Computed values

Crystal & Space group & Case & observed & Theory & Remark & Result \\
\hline
FeCo3S8 & R-3, no. 148 & -1% equibiaxial strain in (0001) & - & LDA & - & electronic density of states near the Fermi level (within about 0.4 eV) 0.573 states/eV per atom; spin polarization near the Fermi level 27.28 %; maximum atom-resolved spin moment 0.652 Bohr magnetons \\
Ag3Sn & Pm-3m & - & Ag3Sn (Pmmn): Young's modulus = 78.9 GPa (nanoindentation) & PBE & - & electronic density of states near the Fermi level (within about 0.2 eV) 0.282 states/eV per atom; VRH shear modulus G 20.82 GPa; isotropic Young's modulus in the Voigt–Reuss–Hill (VRH) scheme 57.39 GPa; elastic stiffness constant C11 98.44 GPa; elastic stiffness constant C12 68.52 GPa; elastic stiffness constant C44 25.98 GPa \\
Na5LiS6 & Amm2, no. 38 & +0.8% equibiaxial strain in (010) & - & HSE06@PBE & - & calculated direct band gap 2.747 eV \\
Cd2AgIn & F-43m & - & - & vdW-DF-C09 & doubtful: the cell is unstable against strain in DFT & elastic stiffness constant C11 58.82 GPa; elastic stiffness constant C12 87.59 GPa; elastic stiffness constant C44 7.72 GPa \\
Rb2LiVS4 & Fddd & - & volume = 27.53 Å³/atom (diffraction) & PET-OMat-S (machine-learned potential) & - & V/N 29.2 Å3/atom \\
CaCdO2 & P4/mmm, no. 123 & lattice fixed to that of CaCuO2 & - & r2SCAN+rVV10 & doubtful: the k-mesh, or the interpolation on it, may be too coarse & electronic density of states near the Fermi level (within about 0.2 eV) 0.129 states/eV per atom \\
fcc erbium & - & [001] axis strained uniaxially by +0.8% & unstrained Er (phase not stated): saturation moment per atom = 9.1 μB (at ~0 K, easy axis 30° to c) & r2SCAN+D4 & - & magnetic moment per atom 2.84 μB per atom \\
orthorhombic tridymite (silica) & C222_1, no. 20 & uniaxial [010] strain of +4.5%, laterally clamped & unstrained SiO2 (P42/mnm): optical gap = 8.75 eV (single crystal, 290 K, optical absorption threshold) & HSE06@PBE & - & calculated direct band gap 7.288 eV \\
WTi2ReS8 & P3m1, no. 156 & - & - & PBE+D3(BJ) & doubtful & electronic density of states near the Fermi level (within about 0.4 eV) 0.335 states/eV per atom; spin polarization near the Fermi level 12.51 % \\
SbFeO3 & R3c, no. 161 & +1.5% shear deformation between [11-20] and [0001] & - & PBE & - & maximum atom-resolved spin moment 3.683 Bohr magnetons \\
RuPt & P4/mmm, no. 123 & +1.6% equibiaxial strain in (001) & - & LDA & doubtful & strain energy 10.24 meV/atom \\
AgAl & R-3m, no. 166 & [1-100] axis strained uniaxially by -3% & - & PBEsol & - & V/N 16.1 Å3/atom \\
ordered Ga0.5Al0.5N & P3m1, no. 156 & - & - & PBE & - & V/N 11.2 Å3/atom \\
MnCo3 & P-6m2, no. 187 & - & - & PBE & - & V/N 10.7 Å3/atom \\
Sn4C3Ge & P3m1, no. 156 & - & - & LDA & doubtful: it includes the strain energy of another functional's geometry & E_f 0.82 eV atom⁻¹ \\
SrGeSe3 & R32, no. 155 & - & - & PBE & - & V/N 28.5 Å3/atom \\